Simulation summary

Task: estimate the r2SCAN result for CuAu₃S₂ (space group C2/c).
Answer: enthalpy of formation -0.13 eV atom⁻¹

Q: What does r2SCAN give for Na₂BeO₂ (space group Ibam)?
A: The theoretical density is 2.86 g/cm^3, the energy above the lowest-energy combination of other phases is -37 meV atom⁻¹ and the cohesive energy of the solid is 4.40 eV atom⁻¹.

Task: estimate the r2SCAN result for La₃Co₄Ge₄ (space group I4/mmm).
Answer: mean atomic volume 19.3 Å3/atom

Q: What does r2SCAN give for Rb₂PbCl₆ (space group Fm3̄m)?
A: The mean atomic volume is 30.3 Å3/atom.
When it is measured, the volume is 29.46 Å³/atom (diffraction).

Task: estimate the r2SCAN result for Rb3K5O4 (space group Cm).
Answer: enthalpy of formation -1.12 eV atom⁻¹

Q: What does r2SCAN give for Pb₂CrO₅ (space group C2/m)?
A: The mean atomic volume is 16.2 Å3/atom.
Experimentally, it has a volume of 16.03 Å³/atom (diffraction).

Q: What does r2SCAN give for Th₂TcN₃ (space group Immm)?
A: The theoretical density is 11.20 g/cm^3, the energy above the lowest-energy combination of other phases is 8 meV atom⁻¹, the cohesive energy of the solid is 6.89 eV atom⁻¹ and the electronic density of states at the Fermi level N(EF) is 0.22 per eV per atom.

Q: What does r2SCAN+U give for NiNbO₃F (space group Cc)?
A: The current spin polarization along the optimal direction is 0.0 %, the maximum altermagnetic spin splitting is 0.00 eV, the mean altermagnetic band splitting is 0.000 eV and the stabilization energy of the best altermagnetic state over the best non-altermagnetic state is -2.0 meV per magnetic atom.

Task: estimate the PBEsol, Reuss's bound at 300 K result for CsTlHfO₃ (space group Cmcm).
Answer: Reuss lower bound on the bulk modulus at room temperature from GGA-PBEsol 29 GPa

Q: What does r2SCAN give for Mn₃RhPd₂As₃ (space group Amm2)?
A: The enthalpy of formation is -0.45 eV atom⁻¹.

Q: What does PBE give for Li4In3I13 (space group P-43m)?
A: The theoretical density is 1.93 g/cm^3, the energy above the lowest-energy combination of other phases is 46 meV atom⁻¹ and the cohesive energy of the solid is 2.30 eV atom⁻¹.

Task: estimate the r2SCAN result for K₂AgF₆ (space group I4/mmm).
Answer: maximum on-site magnetic moment 0.37 Bohr magnetons, magnetization 0.00 T and FM stabilisation energy against the most favourable competing order -3 meV per magnetic atom

Task: estimate the r2SCAN+rVV10 result for β-SrHfS₃.
Answer: theoretical density 5.23 g/cm^3 and cohesive energy of the solid 5.68 eV atom⁻¹

Q: What does HSE06 give for RhTeI (space group C2/m)?
A: The calculated minimum direct energy gap is 1.34 eV and the calculated E_gap with SO coupling is 0.86 eV.

Q: What does r2SCAN give for EuGe₂ (space group P3̄m1)?
A: The enthalpy of formation is -0.61 eV atom⁻¹.

Task: estimate the r2SCAN result for VNiOs2 (space group Cmcm).
Answer: incompressibility 318 GPa